How well do first-principles methods describe C28H20N2O2S2 (P21/c)?

Volume. Calculations give 9.788 Å³/atom with r²SCAN+D3(BJ), 9.835 Å³/atom with rVV10 and 9.93 Å³/atom with PET-MAD-S 1.6+D3(BJ) (machine-learned potential). Measurements give 10.08 Å³/atom (123 K, diffraction).